Calculated properties

Within r²SCAN, Mg3Pd2AuGa3 (P-62m) is found to have a phonon-limited resistivity at 300 K of 16 μΩ cm.
VPd2Pt (P4/mmm) was studied in SevenNet-l3i5 (machine-learned potential), where its elastic constant C44 equals 100.3 GPa, its Poisson's ratio (Hill average) equals 0.329, its longitudinal speed of sound in a polycrystal equals 4.851 km/s, its transverse speed of sound in a polycrystal equals 2.452 km/s and its elastic Debye temperature equals 332.0 K.
Cs4AuBr3 (Cmmm) was studied in GGA-PBEsol, where its mean electronic relative permittivity equals 2.924 and its long-wavelength refractive index (mean over directions) equals 1.710.
Pt4Cd (R-3m) was studied in r²SCAN+D3(BJ)-ATM, where its density of states within about 0.2 eV of the Fermi level equals 1.134 states/eV per atom.
Within GGA-PBEsol, WRu2Ni (P4/mmm) is found to have a density of states within about 0.2 eV of the Fermi level of 0.595 states/eV per atom and a mean Fermi velocity of 4.542 10⁵ m/s.
HfScTa2Ga2 (Imma) was studied in PET-OMat-S (machine-learned potential), where its volume equals 19 Å³/atom.
Within PET-OMat-S+D3(BJ) (machine-learned potential), rutile SnO2 (P42/mnm) (-3.6% biaxial strain in the (100) plane) is found to have an energy relative to the unstrained cell of 26.36 meV/atom and a mean in-plane stress, positive in tension of -9.197 GPa.
Within GGA-PBEsol, CsMg4PAs2 (P4/mmm) is found to have a lowest optical phonon at the zone centre (negative if imaginary) of 42.25 cm⁻¹.
Within SevenNet-0 (machine-learned potential), Ti2NbAu (Fm-3m) is found to have a bulk modulus of 152 GPa.
Within r²SCAN, titanium tetrafluoride (TiF4) (Fdd2) is found to have a density of 3.254 g/cm³, a mean distance to the nearest neighbour of 1.820 Å, a lattice constant a of 9.270 Å, a lattice constant b of 9.339 Å, a lattice constant c of 5.842 Å and a mean distance from the Ti site to its 6 nearest neighbours of 1.901 Å. Measurements on TiF4 (Pnma) find a density of 2.8 g/cm³ (298 K).
VW2 (I4/mmm) was studied in rev-vdW-DF2, where its density of states within about 0.2 eV of the Fermi level equals 0.452 states/eV per atom and its mean Fermi velocity equals 6.895 10⁵ m/s.
Y3HfN4 (Cmmm) was studied in r²SCAN-L, where its energy of formation equals -1.9 eV/atom.
Within HSE, anatase-type zirconia (at 4 GPa) is found to have a volume of 14 Å³/atom. Experiment gives ZrO2 (P21/c) at ambient pressure a volume of 11.88 Å³/atom (diffraction).
Ca2MgAl6C6 (P-31m) was studied in PET-MAD-S 1.6 (machine-learned potential), where its volume equals 13 Å³/atom.
ZnTlInSnP4 (I-4) was studied in PBEsol+D3(BJ), where its hole mass (harmonic mean over directions) equals 0.090 m_e.
Lu3BiSb2O6 (C2/m) was studied in r²SCAN, where its volume equals 17 Å³/atom.
ZrSn2S3Se3 (P3m1) was studied in EV93, where its hole mass (harmonic mean over directions) equals 0.374 m_e.
Ta5Pt (Cmmm) was studied in r²SCAN, where its energy of formation equals -0.2 eV/atom.
Within optB88-vdW, ZrPt2Ga (P63/mmc) is found to have a density of states within about 0.2 eV of the Fermi level of 0.522 states/eV per atom.
Ti2MoAl5 (Pmm2) was studied in HSE, where its bulk modulus equals 131 GPa.
Within AM05, Mg7In (Fm-3m) is found to have a density of states within about 0.2 eV of the Fermi level of 0.421 states/eV per atom.
Within HSE, InGa3Al4N8 (R3m) is found to have a calculated smallest direct gap of 2.503 eV.
IrGa (Pnma) was studied in MS-B86bl, where its density of states within about 0.2 eV of the Fermi level equals 0.492 states/eV per atom.
MoRu3Al2 (Cmmm) was studied in GGA-PBEsol, where its lowest optical phonon at the zone centre (negative if imaginary) equals 122.2 cm⁻¹, its electron-phonon coupling constant λ equals 0.329 and its electrons' mean free path at 300 K equals 10.14 nm.
Within GGA-PBEsol, zinc orthostannate (Zn2SnO4) (I-42d) is found to have a volume of 12 Å³/atom.
CaMg5P4 (P-3m1) (+0.8% biaxial strain in the (0001) plane) was studied in HSE, where its calculated smallest direct gap equals 2.668 eV, its energy relative to the unstrained cell equals 1.237 meV/atom and its mean in-plane stress, positive in tension equals 1.196 GPa.
Within HSE, BaSr2TiSn2O9 (P3m1) is found to have a volume of 13 Å³/atom.
Within r²SCAN, Sc3ZnN (Pm-3m) is found to have a volume of 17 Å³/atom.
Within DFT-LDA, Sc4Bi2AsTe (Cmmm) is found to have a density of states within about 0.2 eV of the Fermi level of 0.404 states/eV per atom.
Rb2SF4Cl2 (I4/m) was studied in HSE, where its volume equals 25 Å³/atom.
RbLi2SbBr6 (R-3) (+1.6% biaxial strain in the (0001) plane, other dimensions held) was studied in DSH, where its calculated smallest direct gap equals 5.011 eV.
PtZn2Ga (P63/mmc) was studied in BEEF-vdW, where its density of states within about 0.2 eV of the Fermi level equals 0.225 states/eV per atom.